Simulation summary

At the r²SCAN level, the Vac_Cu^{0} defect in Na2Cu2TeO6 in #12 (supercell of 33 atoms) shows a total spin magnetic moment of the cell of 1 μB and a largest on-site spin moment of 0.659 μB.
According to HSE06@PBE, the rutile GeO2 (100) surface (t_film = 11.1 Å) has an electron affinity (EA) of 5.95 eV.
According to r²SCAN, Al3InSb3As in #160 has a hole effective mass (harmonic mean over directions) of 0.193 mₑ.
At the rVV10 level, MgSnGe2O4 in Amm2 shows a hole effective mass (harmonic mean over directions) of 1.396 mₑ and a highest Γ-point phonon frequency of the simulation cell of 580.4 cm-1.
According to GGA-PBEsol, BaMn2As2 in #139 has a density of electronic states g(E) within roughly 0.4 eV on either side of the Fermi level of 0.415 states/eV per atom and a largest on-site spin moment of 3.116 μB. Experimentally, it has an ordered moment of 3.88 μB (tetragonal ThCr2Si2-type, for Mn, 10 K, neutron powder diffraction).
According to MACE-MPA-0 (machine-learned potential), MnCoAlSi in #216 has a Voigt–Reuss–Hill shear modulus of 95.77 GPa, a Hill-averaged Young's modulus of 244.9 GPa, an elastic modulus C11 of 279.8 GPa, an elastic modulus C12 of 136.8 GPa, an elastic modulus C44 of 116.5 GPa and a ν_VRH of 0.279.
According to PBE+D3, Sn4Se3S5 in Cm (remark: doubtful) has a hole effective mass (harmonic mean over directions) of 1.090 mₑ.
At the r²SCAN level, the w-BN (10-10) surface (t_film = 8.8 Å) shows a mean NN distance of 1.495 angstrom, a separation of the film's two opposite outermost atomic planes of 7.239 angstrom and a smallest interatomic separation of 1.388 angstrom.
According to r²SCAN, InGa4P5 in #8 has a heat of formation of -0.48 eV per atom.
At the rSCAN level, AlB2N3 in #8 shows a calculated energy gap of 3.70 eV.
At the LDA level, HfTiS2Se2 in #8 (remark: doubtful: it includes the strain energy of another functional's geometry) shows a heat of formation of -1.47 eV per atom.
According to GFN1-xTB (tight binding), SnSi3Ge4 in #160 has a density of electronic states g(E) within roughly 0.4 eV on either side of the Fermi level of 0.083 states/eV per atom.
According to Stillinger-Weber (force field), a sheet of W2Mo2Te5Se3 has a mixing energy relative to isostructural WMoTe4 and WMoSe4 sheets of 35.35 meV/atom.
At the GGA-PBE level, Y substituting for Hf in HfB2 in P-3m1 (1 in 18) shows a substitution energy E_sub of 1.22 eV.
According to r²SCAN, the Na3BiO4 (100) surface in #121 (t_film = 10.5 Å) has a mean NN distance of 2.084 angstrom, a separation of the film's two opposite outermost atomic planes of 9.642 angstrom and a smallest interatomic separation of 1.979 angstrom.
According to PBE+D3, the Si_P defect in GaP in #166 (+0.75% biaxial strain in the (0001) plane, 1/14 doping) (remark: doubtful: it includes the strain energy of another functional's geometry) has a substitution energy E_sub of 1.23 eV.